Q: What does PBEsol+D3(BJ) give for Hg2Te2Se3S (space group Cm, monoclinic) (-1.5% equibiaxial strain in (001))?
A: The calculated smallest direct gap is 0.546 eV.

Q: What does HSE06 give for SnGeSeTe (space group R3m, rhombohedral) (+1.5% equibiaxial strain in (0001))?
A: The calculated smallest direct gap is 0.730 eV.

Task: estimate the r2SCANh result for AlS (space group R-3m, rhombohedral).
Answer: calculated smallest direct gap 3.381 eV

Q: What does HSE06 give for YTaO4 (space group Cmc2_1, orthorhombic)?
A: The calculated smallest direct gap is 5.489 eV, the hole mass (harmonic mean over directions) is 2.061 m_e, the shear modulus (Hill average) is 75.66 GPa, the Young's modulus (Hill average) is 186.4 GPa, the Poisson's ratio (Hill average) is 0.232 and the longitudinal speed of sound in a polycrystal is 5.558 km/s.
When YTaO4 (C2/c) is measured, the band gap is 5.0 eV (transmittance). When YTaO4 (P2/c) is measured, the Young's modulus is 182 GPa (film, nanoindentation).

Q: What does HSE12 give for In3Al2AsSb4 (space group R3m, rhombohedral) (under an applied pressure of 1 GPa)?
A: The calculated smallest direct gap is 0.596 eV.

Q: What does TASK give for TiSiO4 (space group F-43m, cubic) (-1.5% equibiaxial strain in (001))?
A: The calculated smallest direct gap is 5.212 eV.

Task: estimate the r2SCAN result for ScGa3O6 (space group P-6m2, hexagonal).
Answer: calculated smallest direct gap 2.700 eV

Q: What does PBEsol give for SiGe (space group P3m1) (at 6 GPa)?
A: The calculated smallest direct gap is 0.846 eV.

Q: What does HSE12 give for Ti3Sn2S5Se5 (space group P3m1) (remark: doubtful)?
A: The calculated smallest direct gap is 0.692 eV.

Q: What does HSE06 give for ScAuO2 (space group P6_3/mmc, hexagonal) (-1% equibiaxial strain in (0001))?
A: The calculated smallest direct gap is 2.936 eV.

Task: estimate the HSE06 result for HgSn4S5 (space group R-3m, rhombohedral).
Answer: calculated smallest direct gap 0.208 eV

Q: What does HSE06 give for Cu2AlBSe4 (space group I-4, tetragonal)?
A: The calculated smallest direct gap is 2.653 eV.